Calculated properties

Within DFT-PBEsol, nickeline (NiAs) (P63/mmc) (at 2.5 GPa) (remark: without LO-TO splitting) is found to have a top optical phonon of 336 cm-1.
wurtzite cadmium sulfide (uniaxial [11-20] strain of +1%) was studied in MACE-MPA-0+D3(BJ) (machine-learned potential) (remark: without LO-TO splitting), where its top optical phonon equals 289 cm-1. In the lab, CdS (F-43m) shows a highest zone-centre phonon of 246 cm⁻¹ (film, 4.1 nm, 100 K, in situ resonant Raman).
Within PET-OMat-S (machine-learned potential), GeSnPCl (R3m) (remark: doubtful: it relaxed to a cell whose proportions differ from the given one's by over 8%; without LO-TO splitting) is found to have a top optical phonon of 254 cm-1.
Within DFT-r2SCAN, B4P2AsSb (Pmm2) (+2% uniaxial strain along [001]) (remark: without LO-TO splitting) is found to have a top optical phonon of 728 cm-1.
B1 titanium carbide was studied in DFT-r2SCAN (remark: doubtful; without LO-TO splitting), where its top optical phonon equals 510 cm-1.
NbOI2 (C2) was studied in r2SCAN+rVV10 (remark: doubtful: the cell may not be fully relaxed; without LO-TO splitting), where its top optical phonon equals 447 cm-1. In the lab, it shows a highest zone-centre phonon of 612 cm⁻¹ (Raman).
2H-germanium (ε_biax = +2.4% in the (0001) plane, all other strains zero) was studied in PET-MAD-S 1.6 (machine-learned potential) (remark: without LO-TO splitting), where its top optical phonon equals 279 cm-1. In the lab, unstrained Ge (4-layer polytype, P63/mmc) shows a highest zone-centre phonon of 299 cm⁻¹ (powder, Raman).
TaNbN2 (P-6m2) was studied in DFT-PBE (remark: without LO-TO splitting), where its top optical phonon equals 636 cm-1.
Within DFT-PBEsol, Ca2AsCl (P3m1) (ε_biax = +3% in the (0001) plane, all other strains zero) (remark: without LO-TO splitting) is found to have a top optical phonon of 234 cm-1.
rock-salt ScBi (Fm-3m) (+1% uniaxial strain along [111]) was studied in DFT-PBE (remark: without LO-TO splitting), where its top optical phonon equals 181 cm-1.
Li2BiF5 (I4/m) was studied in AM05 (remark: without LO-TO splitting), where its top optical phonon equals 715 cm-1.
Within SevenNet-0 (machine-learned potential), Pb2BiTaO6 (I4/m) (remark: without LO-TO splitting) is found to have a top optical phonon of 714 cm-1.
MgIr2Si (Fm-3m) was studied in DFT-r2SCAN (remark: without LO-TO splitting), where its top optical phonon equals 382 cm-1.
Within PET-OMat-S (machine-learned potential), Cd4Ni3 (C2/m) (remark: without LO-TO splitting) is found to have a top optical phonon of 228 cm-1.
Within PET-OMAD-S (machine-learned potential), Bi2Re3S3 (P-62m) (remark: without LO-TO splitting) is found to have a top optical phonon of 403 cm-1.
Rb4GaVF12 (P-3m1) (-3% uniaxial strain along [0001]) was studied in DFT-PBEsol (remark: without LO-TO splitting), where its top optical phonon equals 683 cm-1.
Sn3SiC4 (P-43m) was studied in optB86b-vdW (remark: without LO-TO splitting), where its top optical phonon equals 682 cm-1.
ThSi (P63/mmc) (+1.5% uniaxial strain along [0001]) was studied in DFT-PBEsol (remark: without LO-TO splitting), where its top optical phonon equals 264 cm-1.
Zr3Te2S (R32) was studied in BLYP (remark: without LO-TO splitting), where its top optical phonon equals 228 cm-1.
CuAu-ordered GaInSb2 (biaxially strained by -0.5% in the (001) plane) was studied in CHGNet 0.3.0 (machine-learned potential) (remark: without LO-TO splitting), where its top optical phonon equals 135 cm-1.
Within GFN1-xTB (tight binding), willemite-II silicon nitride (uniaxial [111] strain of +2%) (remark: without LO-TO splitting) is found to have a top optical phonon of 744 cm-1. Measurements on unstrained Si3N4 (P63/m) find a highest zone-centre phonon of 1047 cm⁻¹ (Raman).
Within DFT-r2SCAN, Ga2AlAs2Sb (P3m1) (remark: without LO-TO splitting) is found to have a top optical phonon of 335 cm-1.
Within DFT-r2SCAN, TaNbAs2 (Imm2) (-0.5% biaxial strain in the (001) plane) (remark: without LO-TO splitting) is found to have a top optical phonon of 268 cm-1.
AlPbSiH (P3m1) was studied in rVV10 (remark: without LO-TO splitting), where its top optical phonon equals 1344 cm-1.
Within Tersoff (force field), Ge2Si (C2/m) (ε_biax = +1% in the (001) plane, all other strains zero) (remark: without LO-TO splitting) is found to have a top optical phonon of 483 cm-1.
GaIn5Li6 (P3m1) was studied in SevenNet-0 (machine-learned potential) (remark: without LO-TO splitting), where its top optical phonon equals 261 cm-1.
Within SevenNet-0 (machine-learned potential), GaIn2NAs2 (Imm2) (remark: without LO-TO splitting) is found to have a top optical phonon of 382 cm-1.
MnW (Pm-3m) was studied in DFT-PBEsol (remark: not the ground state; without LO-TO splitting), where its top optical phonon equals 154 cm-1.
ZnO (zinc oxide) was studied in r2SCAN+D3(BJ)-ATM (remark: without LO-TO splitting), where its top optical phonon equals 550 cm-1. In the lab, it shows a highest zone-centre phonon of 551.7 cm⁻¹ (single crystal, 10 K, inelastic neutron scattering).
zinc-blende SiGe (uniaxial [111] strain of -2%) was studied in PET-OMAD-S (machine-learned potential) (remark: without LO-TO splitting), where its top optical phonon equals 411 cm-1. As measured, Si0.5Ge0.5 (diamond-type random alloy, Fd-3m) has a highest zone-centre phonon of 490 cm⁻¹ (film, 300 K, Raman scattering).
Within DFT-PBEsol, BiInAu4 (R3) (uniaxial [0001] strain of -1.5%) (remark: without LO-TO splitting) is found to have a top optical phonon of 188 cm-1.
Within DFT-PBEsol, ZnCdSeTe (R3m) (remark: without LO-TO splitting) is found to have a top optical phonon of 207 cm-1.